DFT-HSE06 run on IrLaGe [#198], (001)-oriented surface, 9.7 Å film finished: DOS within ~0.2 eV of EF = 0.464 states/eV per atom
DFT-HSE06 run on MgTb [Pm-3m] finished: DOS within ~0.2 eV of EF = 1.785 states/eV per atom, spin polarisation near the Fermi level = -67.54 %, largest on-site spin moment = 6.509 μB [lab value: ordered moment 7.34 μB (for Tb, 4.2 K, neutron diffraction)]